## RuAl2 [P4/mmm]
DFT-PBEsol results
energy of formation: -0.47 eV per atom

## Rh₂CuGe [Fm-3m, cubic]
DFT-HSE06 results
lowest optical phonon at the zone centre (negative if imaginary): 191.5 cm⁻¹

## Ti₆InBi [Pm-3, cubic]
r²SCAN+rVV10 results
energy of formation: -0.18 eV per atom

## lithium hexafluoroniobate (LiNbF₆) [Fm-3m, cubic]
DFT-PBEsol results
Poisson's ratio (Hill average): 0.276
longitudinal speed of sound in a polycrystal: 4.460 km/s
transverse speed of sound in a polycrystal: 2.481 km/s
elastic Debye temperature: 333.4 K

## YPt2Cu [P4/mmm]
N12 results
calculated band gap: 0.00 eV

## zinc telluride (ZnTe) [F-43m, cubic], uniaxial [110] strain of -2.4%
DFT-PBEsol results
energy relative to the unstrained cell: 3.866 meV/atom
uniaxial stress, positive in tension: -1.660 GPa

## TaNb3Co4Si4 [P-43m]
DFT-HSE06 results
highest zone-centre vibration of the computed cell: 395.1 cm⁻¹
energy of mixing from NbCoSi and TaCoSi in the F-43m structure: -0.255 meV/atom

## NbNi [P4/mmm]
DFT (LDA) results
elastic constant C13: 174.7 GPa
elastic constant C33: 337.4 GPa
elastic constant C44: 119.5 GPa
Poisson's ratio (Hill average): 0.391
longitudinal speed of sound in a polycrystal: 5.611 km/s
transverse speed of sound in a polycrystal: 2.376 km/s

## W₂CoCu [Pmm2, orthorhombic], with the lattice vectors of W₂CoPt
BEEF-vdW results
calculated band gap: 0.00 eV

## In4BiSb3 [I4mm]
sX-LDA results
density of states within about 0.2 eV of the Fermi level: 0.267 states/eV per atom

## BiSBr [P21/m], -0.8% biaxial strain in the (100) plane
HSE06+D3 results
remark: without LO-TO splitting
top optical phonon: 275 cm⁻¹
experimental value: BiSBr (Pnma): highest zone-centre phonon = 287 cm⁻¹ (at room temperature, by Raman spectroscopy, on crystals)

## wurtzite cadmium sulfide, uniaxial [0001] strain of +2%
DFT-HSE06 results
calculated smallest direct gap: 2.140 eV
experimental value: unstrained CdS (P63mc): band gap = 2.42 eV (bulk)

## CuAlF6 [R-3]
SOGGA11 results
calculated band gap: 0.66 eV

## Sc2O2Se [P-3m1]
DFT-PBEsol results
density: 4.765 g/cm³
mean distance to the nearest neighbour: 2.246 Å
lattice constant a: 3.550 Å
mean distance from the Sc site to its 4 nearest neighbours: 2.113 Å

## ZrPd2Au [I4/mmm], at 5 GPa
DFT-r2SCAN results
calculated band gap: 0.00 eV

## MgLaNiSi₂ [I-4m2, tetragonal]
DFT (LDA) results
density of states within about 0.2 eV of the Fermi level: 0.286 states/eV per atom

## Cu [R-3m]
DFT-PBEsol results
resistivity from phonons at 300 K (in the basal plane): 1.937 μΩ cm
resistivity from phonons at 300 K (along c): 1.827 μΩ cm
electron-phonon coupling constant λ: 0.128
electrons' mean free path at 300 K: 37.76 nm
experimental value: Cu (Fm-3m): resistivity = 1.724 μΩ cm (293 K, drawn), resistivity = 1.67 μΩ cm (pure copper), electron–phonon coupling constant = 0.08 (femtosecond pump-probe reflectivity)

## TaAg₃ [P-6m2, hexagonal]
DFT-r2SCAN results
remark: doubtful
resistivity times mean free path, ρλ (along c): 27.70 10⁻¹⁶ Ω m²

## PCl2Br [P1], on the lattice of AsCl2Br
GW (G0W0 from r²SCAN) results
calculated smallest direct gap: 4.542 eV

## Zn₄SSe₂Te [R3m, rhombohedral]
DFT-PBEsol results
energy of formation: -0.37 eV per atom

## Ti₂Bi [I4/mmm, tetragonal], +3% (100) biaxial strain, out-of-plane dimension fixed
HISS results
mean in-plane stress, positive in tension: 7.040 GPa

## Sc₂CuAl₃ [R-3m, rhombohedral]
DFT-PBEsol results
volume: 16.8 Å³ per atom

## V₃Cu₂ [I4/mmm, tetragonal], under 6 GPa
r²SCAN+D3(BJ) results
density of states within about 0.2 eV of the Fermi level: 0.666 states/eV per atom

## Cd₃PBrI₂ [Pm, monoclinic], uniaxial [010] strain of -1.5%
DFT-HSE06 results
calculated smallest direct gap: 2.049 eV

## silicon carbide (SiC) [Imm2, orthorhombic]
rMS-RPBEl results
calculated band gap: 0.70 eV
experimental value: SiC (hexagonal, c = 1.5117 nm, P63mc): band gap = 2.86 eV (300 K)

## Sc₂H₂IBr₃ [P3m1, trigonal]
HSE06+BSE results
refractive index at 589 nm with excitons: 2.618

## Zr₂TiAu [P4/mmm, tetragonal]
DFT-PBEsol results
volume: 19.4 Å³ per atom

## KLiSe [P4/nmm, tetragonal]
PET-OMat-S+D3(BJ) (machine-learned potential) results
volume: 23.3 Å³ per atom
experimental value: volume = 24.62 Å³/atom (diffraction)

## silver aluminum sulfide (AgAlS₂) [P3m1, trigonal], (10-10) biaxial strain, ε = +0.5%
B1WC results
calculated band gap: 2.74 eV
experimental value: unstrained AgAlS2 (chalcopyrite, I-42d): band gap = 3.13 eV

## CaMgAsO₄F [C2/c, monoclinic], under 4 GPa
DFT-PBEsol results
lowest optical phonon at the zone centre (negative if imaginary): 45.55 cm⁻¹
mean electronic relative permittivity: 3.057
long-wavelength refractive index (mean over directions): 1.748
experimental value: CaMgAsO4F (tilasite, C2/c) at ambient pressure: refractive index = 1.66 (single crystal, at 589 nm, single listed index)

## Y6Zn3AlGa2 [Immm], +2.4% uniaxial strain along [001]
DFT-r2SCAN results
lowest optical phonon at the zone centre (negative if imaginary): 56.33 cm⁻¹

## HfVInC [P-3m1, trigonal]
DFT-PBEsol results
elastic constant C33: 251.9 GPa
elastic constant C44: 97.85 GPa
Poisson's ratio (Hill average): 0.224
longitudinal speed of sound in a polycrystal: 5.309 km/s
transverse speed of sound in a polycrystal: 3.167 km/s
elastic Debye temperature: 421.4 K